| formula | symmetry | theory | remark | result | measured |
|---|---|---|---|---|---|
| Ca2 Dy1 O6 Ta1 | #146 | DFT-HSE06 | 4f levels left out | computed Eg 6.34 eV | - |
| IrS2 | P-3m1 | optB86b-vdW | - | average volume per atom 17.2 A^3/atom | IrS2 (Pnma): volume 16.54 Å³/atom (diffraction) |
| Ca2PaN3 | C2/c | DFT-r2SCAN | - | shear modulus of elasticity 76 GPa; E-modulus 192 GPa | - |
| C6 Tl5 Zr8 | #10 | DFT-r2SCAN | - | volumetric mass density 8.68 g cm⁻³; E_hull (compound itself excluded from the hull) 83 meV atom⁻¹; cohesion energy 6.02 eV atom⁻¹; electronic DOS g(EF) 0.29 per eV per atom | - |
| Ba7 F48 Ir8 Mg1 | #2 | DFT-r2SCAN | - | computed Eg 0.42 eV | - |
| GaAsO4 | P-1 | DFT-r2SCAN | - | magnetic moment per atom 0.00 μB/atom | - |
| F5 H4 N1 O2 Zn4 | #6 | DFT-HSE06 | - | computed minimum direct band gap 4.54 eV; volumetric mass density 3.75 g cm⁻³; E_hull (compound itself excluded from the hull) 33 meV atom⁻¹ | - |
| GdAg12Cd11ZnGa11Te36 | Cm | r2SCAN+rVV10 | - | volumetric mass density 5.88 g cm⁻³; E_hull (compound itself excluded from the hull) 40 meV atom⁻¹; cohesion energy 2.91 eV atom⁻¹ | - |